Computed values

Sr$_{2}$TiNbO$_{6}$ (I4/m, No. 87), +1% (001) biaxial strain / SevenNet-0 (machine-learned potential) / mean atomic volume: 13.1 Å³ per atom
Ti$_{2}$NbMoAl$_{12}$ (Pmmm, No. 47) / PET-OMAD-S (machine-learned potential) / VRH shear modulus G: 81.36 GPa / modulus of elasticity (Hill average): 197.7 GPa
Cd$_{7}$MgSe$_{8}$ (P3m1, No. 156) / r²SCAN / formation energy from the elements: -0.84 eV per atom
C11b NbSi2 (I4/mmm) / MACE-MPA-0 (machine-learned potential) / VRH shear modulus G: 101.1 GPa / modulus of elasticity (Hill average): 252.2 GPa / single-crystal elastic constant C11: 219.7 GPa / single-crystal elastic constant C12: 129.8 GPa / single-crystal elastic constant C13: 103.2 GPa / single-crystal elastic constant C33: 429.4 GPa [experiment: NbSi2 (P6222): shear modulus = 153.2 GPa (single crystal, resonant ultrasound spectroscopy), Young's modulus = 362.8 GPa (single crystal, resonant ultrasound spectroscopy)]
BaCuRuAs$_{2}$ (I$\bar{4}$m2, No. 119) / LAK / average DOS within approximately ±0.2 eV of the Fermi level: 0.663 states/eV per atom
Cu$_{2}$ZnSnS$_{4}$ (I$\bar{4}$, No. 82), +2% (001) biaxial strain / AM05 / calculated band-gap energy: 0.28 eV
TaCo$_{3}$ (R$\bar{3}$m, No. 166) / MACE-MPA-0 (machine-learned potential) / mean atomic volume: 12.2 Å³ per atom [experiment: volume = 12.21 Å³/atom (diffraction)]
InGaAl2O6 (R3) / MACE-MPA-0 (machine-learned potential) / mean atomic volume: 10.0 Å³ per atom
In$_{2}$Ga$_{2}$AlAs$_{5}$ (Imm2, No. 44), under biaxial strain of +3.6% in the (001) plane, other dimensions fixed / PBEsol / strain energy E$_{s}$: 25.58 meV/atom / average in-plane stress (tensile positive): 4.293 GPa
CuAu-I-type MnPd / LDA (remark: not the ground state) / mean atomic volume: 13.9 Å³ per atom [experiment: volume = 14.84 Å³/atom (diffraction)]
PbSbAsO$_{6}$ (P$\bar{3}$1c, No. 163), under biaxial strain of +2.4% in the (0001) plane, other dimensions fixed / r2SCAN+rVV10 (remark: doubtful: it includes the strain energy of another functional's geometry) / strain energy E$_{s}$: 28.93 meV/atom
PbSiN$_{2}$ (P3m1, No. 156) / PBE+D3(BJ) / formation energy from the elements: -0.18 eV per atom